ZrPtS4 (P2/m), -1.5% biaxial strain in the (100) plane by PBE+rVV10L => calculated band gap 0.53 eV
SnSi₇ (#38), on the lattice of GeSi7 by DFT (PBEsol) => calculated band gap 0.00 eV
GaAlO3 (R32), -1.2% biaxial strain in the (10-10) plane by HSE06@PBE => calculated band gap 5.61 eV [expt.: GaAlO3 (alloy, R-3c): band gap 6.45 eV (film, XPS energy-loss onset)]
ZrHfO₄ (#115), at 12 GPa by HSE06@PBE => calculated band gap 6.25 eV
Hf₂SnPtS₈ (#10), -2.4% uniaxial strain along [100] by GW (G0W0 from PBE) => calculated band gap 1.40 eV
LuVGe₄ (#22) by WC => calculated band gap 0.00 eV
Li₂FeS₃ (#8) by DFT (PBEsol) => calculated band gap 0.00 eV
SbInSe₂Te, nanosheet, +2% biaxial strain in its plane by GLLB-SC => calculated band gap 0.68 eV
cubic CoSe₂, +2% uniaxial strain along [111] by r2SCAN meta-GGA => calculated band gap 0.00 eV [expt.: unstrained CoSe2 (Pa-3): band gap 0 eV (a metal, no gap)]
SnPbSSe (#6) by GW (G0W0 from PBEsol) => calculated band gap 0.78 eV
InTe, nanosheet by DFT-LDA => calculated band gap 1.26 eV
LiLaPbP₂ (#47) by PBE+D3(BJ) => calculated band gap 0.00 eV
Al₂PAs (#115), +4.5% shear strain between [001] and [110] by HSE06 hybrid DFT => calculated band gap 1.99 eV
BaCdFeH₆ (#216), on the lattice of BaSrFeH6 by HSE06 hybrid DFT => calculated band gap 2.49 eV
SiH (#164), -3% biaxial strain in the (0001) plane by GW (G0W0 from PBE) => calculated band gap 3.01 eV
Sc2InGaO6 (P1), P1 order with 57% unlike pairs by HSE06 hybrid DFT (remark: doubtful: the cells may differ in a second way, such as a distortion that only some of them made, so their differences needn't come from the stated change) => calculated band gap 4.25 eV
0D Cs₄PbI₆ by HSE06@PBE => calculated band gap 4.21 eV [expt.: optical gap 3.38 eV (optical absorption)]
NaInClBr (P4mm) by DFT-LDA => calculated band gap 2.00 eV
Li₄SrSe₂I₂ (#123) by HSE06@PBE => calculated band gap 3.09 eV
Co₂PtPdSi₂ (#115), +1.5% uniaxial strain along [001] by WC => calculated band gap 0.00 eV
Hg₂Cd₃S₂Se₃ (#160) by HSEsol => calculated band gap 0.63 eV
Co₉S₈ (#225), -0.75% biaxial strain in the (110) plane by DFT (PBEsol) => calculated band gap 0.00 eV [expt.: unstrained Co9S8 (Fm-3m): band gap 0 eV (metallic, no gap)]
Ga₂SeS (#186), -1% biaxial strain in the (0001) plane by PBEsol+D3(BJ) => calculated band gap 1.10 eV
InGa2P3 (Imm2), +2% biaxial strain in the (001) plane, other dimensions held by GW (G0W0 from PBE) => calculated band gap 1.74 eV
ZrTiN₂ (#123), +0.75% biaxial strain in the (100) plane by r2SCAN meta-GGA => calculated band gap 0.00 eV
InAl3N4 (C2/m) by HSE06@PBE => calculated band gap 3.05 eV
Cr₂Si (#164), -2.4% biaxial strain in the (11-20) plane, other dimensions held by DFT (PBE) (remark: doubtful) => calculated band gap 0.00 eV
AlBN₂ (#187) by DFT-LDA => calculated band gap 2.15 eV
HfTiO₄ (#4), +1% uniaxial strain along [100] by HSE06 hybrid DFT => calculated band gap 4.02 eV [expt.: HfTiO4 (orthorhombic, Pbcn): optical gap 3.42 eV (film, annealed, indirect allowed transition, XPS Hf:Ti 0.38:0.62, optical absorption)]
Nb₂InC MAX phase by DFT (PBE) => calculated band gap 0.00 eV [expt.: band gap 0 eV (a metal, no gap)]
2H-WTe₂, +1.5% uniaxial strain along [1-100] by GW (G0W0 from LDA) => calculated band gap 1.06 eV [expt.: WTe2 (1T'): band gap 0.06 eV (monolayer, film, epitaxial, approximate, spin-orbit gap, STS and ARPES)]
Co2NiCu (I4/mmm) by TPSS => calculated band gap 0.00 eV